According to revPBE+D3, the (110) surface plane of SrCaPBr (P4/mmm) (6.1 Å film) (remark: doubtful: it includes the strain energy of another functional's geometry) has a surface energy of 0.44 J/m².
According to PBEsol, the (001) surface plane of RhTe2 (Pa-3) (9.6 Å film) has a work function of 4.52 eV.
At the PBEsol level, the (010) surface plane of M'-LuTaO4 (16.2 Å film) shows an electron affinity of 3.69 eV.
According to LDA, the (001) surface plane of RbF (Fm-3m) (16.4 Å film) has a surface energy of 0.23 J/m².
At the SCAN level, the (001) surface plane of orthorhombic PtGe (12.2 Å film) shows a work function of 4.79 eV.
At the PBE level, K substituting for La (site 1 of 2) in LaY (P3m1) (12.5% K) shows a density of states within about 0.4 eV of the Fermi level of 1.595 states/eV per atom.
At the vdW-DF level, the (110) surface plane of tetragonal zircon BiVO4 (I4_1/amd) (5.2 Å film) (remark: doubtful: it includes the strain energy of another functional's geometry) shows a surface energy of 0.61 J/m².
At the PBE level, Al2GaPAs2 (P1) shows an energy of formation of -0.47 eV per atom.
At the PBE level, the (100) surface of AlGa2PAs2 (Imm2) (4.0 Å film) shows a mean distance to the nearest neighbour of 2.361 Å, a distance between the film's outermost nuclei of 2.590 Å and a shortest distance between two atoms of 2.308 Å.
According to MACE-MPA-0 (machine-learned potential), Mg3Cd2ZnO6 (C2/m) has a shear modulus (Hill average) of 64.16 GPa, a Young's modulus (Hill average) of 166.7 GPa, a highest zone-centre vibration of the computed cell of 513.4 cm⁻¹ and an energy of mixing from Mg5ZnO6 and Cd5ZnO6 in the C2/m structure of 45.13 meV/atom.
According to revPBE, the (010) surface plane of TiSi (Cmmm) (10.5 Å film) has a density of states within about 0.2 eV of the Fermi level of 0.711 states/eV per atom.
At the LDA level, TaMoS2Se2 (P-6m2) (remark: doubtful) shows a density of states within about 0.4 eV of the Fermi level of 0.402 states/eV per atom.
According to MACE-MPA-0+D3(BJ) (machine-learned potential), Sb4S3Se3 (P2_1/m) has a volume of 25.8 Å³ per atom.
At the PBEsol level, the (110) surface plane of carobbiite (KF) (20.6 Å film) shows an electron affinity of 0.81 eV.
According to PET-MAD-S 1.6 (machine-learned potential), Ca2F3Cl (R3m) has an energy of formation of -3.85 eV per atom.
At the PBEsol level, the (001) surface plane of Co2Pd (Immm) (15.8 Å film) shows a net moment of 1.31 μB per atom.
According to PBEsol+D3(BJ), the (100) surface of BiSbSe3 (Pnma) (17.4 Å film) (remark: doubtful: it includes the strain energy of another functional's geometry) has a surface energy of 0.44 J/m².
At the LDA level, Sr3ZrHfTiO9 (Amm2) shows a hole mass (harmonic mean over directions) of 1.338 m_e.
At the revPBE level, TaNbP2 (Cm) shows a density of states within about 0.4 eV of the Fermi level of 0.222 states/eV per atom.
According to PBE+D3(BJ), a 2D sheet of Ga2TeSe (P6_3mc) (3 layers) has a hole mass (harmonic mean over directions) of 1.472 m_e.
According to revPBE, Y3Ni2PdAl3 (P-6) (remark: doubtful: it includes the strain energy of another functional's geometry) has an energy of formation of -0.69 eV per atom.
At the LDA level, I substituting for Se (ISe) (site 6 of 7) in Ta2W2Se7Te (P1) (1 in 14) (remark: doubtful: it includes the strain energy of another functional's geometry) shows a substitution energy of -0.01 eV.
At the PET-OMat-S (machine-learned potential) level, Mg2ZnO3 (Immm) shows a volume of 9.8 Å³ per atom.
At the PBEsol level, the (110) surface plane of ferroelectric NaNO2 (5.9 Å film) shows a calculated smallest direct gap of 2.749 eV. When bulk NaNO2 (Imm2) is measured, the optical gap is 3.22 eV (77 K, optical absorption onset).